When La2Cu2Se3S [P21] is calculated with HSE06, the calculated direct gap E<sub>g</sub>^dir is 1.72 eV and the calculated band gap in the presence of spin-orbit coupling is 1.66 eV. We ran HSE06 on NaInMo2O8 [I-4] and found that its calculated direct gap E<sub>g</sub>^dir is 3.42 eV and its calculated band gap in the presence of spin-orbit coupling is 3.35 eV. Experimentally, KCuZrS3 (Cmcm) has a band gap of 1.4 eV (powder, diffuse reflectance) and an optical gap of 1.4 eV (at an unstated temperature, by diffuse reflectance, on a powder). When KCuZrS<sub>3</sub> [Cmcm, No. 63] is calculated with HSE06, the calculated direct gap E<sub>g</sub>^dir is 1.51 eV and the calculated band gap in the presence of spin-orbit coupling is 1.46 eV. In the lab, W0.5Mo0.5Se2 (monolayer, P63/mmc) shows an optical gap of 1.57 eV (monolayer, 300 K, photoluminescence). In the lab, W0.5Mo0.5Se2 (alloy, P63/mmc) shows a smallest direct gap of 1.6 eV (80 K, reflectance). We ran HSE06 on ordered W<sub>0.5</sub>Mo<sub>0.5</sub>Se<sub>2</sub> [Cmc2<sub>1</sub>, No. 36] and found that its calculated direct gap E<sub>g</sub>^dir is 1.89 eV and its calculated band gap in the presence of spin-orbit coupling is 1.64 eV. Measurements on WS2 (phase not stated) find a smallest direct gap of 1.93 eV (single crystal, 5 K, exciton transition at K point, optical absorption). When WS2 [P-62c] is calculated with HSE06, the calculated direct gap E<sub>g</sub>^dir is 1.92 eV. We ran HSE06 on LaAcO2(O2) [C2/m] and found that its calculated direct gap E<sub>g</sub>^dir is 5.33 eV. When Cu<sub>2</sub>MgTiO<sub>4</sub> [C2/c, No. 15] is calculated with HSE06, the calculated direct gap E<sub>g</sub>^dir is 2.80 eV. We ran HSE06 on SrNb<sub>2</sub>Se<sub>4</sub> [P2<sub>1</sub>2<sub>1</sub>2<sub>1</sub>, No. 19] and found that its calculated direct gap E<sub>g</sub>^dir is 1.22 eV and its calculated band gap in the presence of spin-orbit coupling is 1.10 eV. When Sr<sub>3</sub>SnS<sub>4</sub> [I-43m, No. 217] is calculated with HSE06, the calculated direct gap E<sub>g</sub>^dir is 3.09 eV and the calculated band gap in the presence of spin-orbit coupling is 2.75 eV. When Lu<sub>2</sub>Ge<sub>2</sub>Se<sub>5</sub> [P-3m1, No. 164] is calculated with HSE06, the calculated direct gap E<sub>g</sub>^dir is 1.17 eV and the calculated band gap in the presence of spin-orbit coupling is 1.13 eV. When RhAsSe [P21] is calculated with HSE06, the calculated direct gap E<sub>g</sub>^dir is 1.25 eV and the calculated band gap in the presence of spin-orbit coupling is 1.10 eV. We ran HSE06 on Zn7Ge(SH)8Cl8 [P1] and found that its calculated direct gap E<sub>g</sub>^dir is 4.40 eV and its calculated band gap in the presence of spin-orbit coupling is 4.20 eV.